First-principles data

| Compound | Symmetry | Case | Method | Remark | Calculated VBM–CBM gap [eV] | experiment |
|---|---|---|---|---|---|---|
| ScGa2PO7 | Cm | +1.5% uniaxial strain along [010] | HSE06 | - | 6.07 | - |
| K2TaNbO6 | P4/mmm | +2.4% uniaxial strain along [001] | PBE | - | 1.52 | unstrained KTa0.5Nb0.5O3 (alloy): band gap 3.6 eV |
| Pb<sub>3</sub>Ti<sub>3</sub>WO<sub>12</sub> | R3 | - | PBEsol | - | 3.35 | - |
| CaCuP | P63/mmc | - | revTPSS | - | 0.00 | CaCuP (hexagonal, planar Cu-P sheets, P63/mmc): optical gap 2.5 eV (film, optical transmission and reflection) |
| Cd<sub>6</sub>Se<sub>5</sub>Te | P3m1 | - | HSE06 | - | 0.85 | - |
| cubic diamond (C) | - | external pressure of 9 GPa | HSE06@PBE | - | 5.30 | C (diamond, Fd-3m) at ambient pressure: band gap 5.4 eV (300 K) |
| Pb<sub>6</sub>SiO<sub>8</sub> | P6<sub>3</sub>mc | - | LDA | - | 2.28 | - |
| In<sub>3</sub>AlSb<sub>2</sub>As<sub>2</sub> | C2 | (100) plane strained biaxially by +1.6% | mBJ | - | 0.63 | - |
| GaSb | - | external pressure of 4 GPa | HSE06@PBE | - | 0.94 | GaSb (sphalerite, F-43m) at ambient pressure: band gap 0.7 eV |
| SbVSe<sub>4</sub> | - | two-dimensional structure | HSEsol | - | 0.00 | - |
| zinc-blende SiGe | F-43m | - | PBE | - | 0.56 | Si0.5Ge0.5 (alloy, amorphous): optical gap 1.43 eV (film, hydrogenated a-Si,Ge:H, about 50 at.% Ge, magnetron sputtered, Tauc plot) |
| LiCdAsO<sub>4</sub> | I-4 | - | mBJ | - | 5.13 | - |
| Na2Ba6TaBiO12 | R-3 | - | PBE0@PBE | - | 4.61 | - |
| InGaN<sub>2</sub> | P-4m2 | +2% uniaxial deformation along [100], cell otherwise fixed | PBE | doubtful: the gap is so narrow that the bands may be crossed or inverted | 0.09 | In0.5Ga0.5N (alloy, wurtzite, P63mc): band gap 1.75 eV (film, 295 K, optical absorption) |
| CuNbO<sub>3</sub> | R-3 | - | r2SCAN | - | 1.46 | CuNbO3 (C2/m): band gap 2.0 eV (approximate value) |
| Co<sub>4</sub>GeSi<sub>3</sub> | R3 | under biaxial strain of +1.5% in the (0001) plane, other dimensions fixed | PBEsol | - | 0.00 | - |
| RbGe2AsBr2 | P-6m2, No. 187 | - | HSE03 | doubtful: the step to a band edge, which was taken from another method's bands, may not hold here | 0.00 | - |
| In4S3Se3 | R32 | -2.4% biaxial strain in the (10-10) plane | r²SCANh | doubtful: the step to a band edge, which was taken from another method's bands, may not hold here | 0.50 | - |
| Ge<sub>3</sub>Si<sub>3</sub>N<sub>8</sub> | P-6 | (0001) plane strained biaxially by +2% | HSE06@PBE | - | 3.95 | - |
| LiAlSn<sub>2</sub>P<sub>4</sub> | I-4 | external pressure of 6 GPa | r2SCAN | - | 1.62 | - |
| Ga<sub>2</sub>CS | P3m1 | - | PBEsol | - | 1.13 | - |
| WMoS2Se2 | P3m1 | +3% biaxial strain in the (0001) plane | PBE0@PBE | - | 1.66 | WMoS2Se2 (alloy, P63/mmc): optical gap 1.74 eV (nanostructure, UV-Vis absorbance) |
| PtAgAu<sub>2</sub> | P2/m | - | PBEsol | - | 0.00 | - |
| CdZn<sub>3</sub>S<sub>4</sub> | P3m1 | +2.4% uniaxial deformation along [0001], cell otherwise fixed | PBEsol0 | - | 3.01 | Cd0.25Zn0.75S (alloy, P63mc): band gap 3.2 eV (film, optical absorption) |
| GaAl<sub>3</sub>O<sub>6</sub> | Cm | - | HSE06@PBE | - | 5.35 | GaAl3O6 (alloy, R-3c): band gap 7.88 eV (film, XPS energy-loss onset) |
| HfN | Fm-3m | on the lattice of NbN | LDA | - | 0.00 | unstrained HfN (Fm-3m): band gap 0 eV (a metal, no gap) |
| Zr<sub>3</sub>S<sub>4</sub>Se<sub>2</sub> | P-3m1 | - | HSE06 | - | 1.22 | - |
| Au<sub>2</sub>Pb | Fd-3m | under biaxial strain of +1.6% in the (001) plane, other dimensions fixed | MS2 | - | 0.00 | unstrained Au2Pb (Fd-3m): band gap 0 eV (a metal, no gap) |
| cubic BaTiO3 | Pm-3m | -2.4% uniaxial strain along [111] | HSE03 | - | 2.85 | unstrained BaTiO3 (Pm-3m): band gap 3.41 eV (thermal gap from high-temperature equilibrium conductivity (above 600 C), conductivity minimum vs PO2) |
| HfTi<sub>3</sub>Se<sub>8</sub> | Cm | - | PBEsol | - | 0.00 | - |
| Cd<sub>2</sub>MnZnSe<sub>4</sub> | Cm | at the lattice parameters of Cd<sub>2</sub>MnZnS<sub>4</sub> | PBE | - | 0.51 | - |
| Bi<sub>2</sub>O<sub>3</sub> | Fd-3m | (111) plane strained biaxially by +0.5% | rev-vdW-DF2 | - | 2.38 | unstrained Bi2O3 (P21/c): band gap 2.8 eV (approximate) |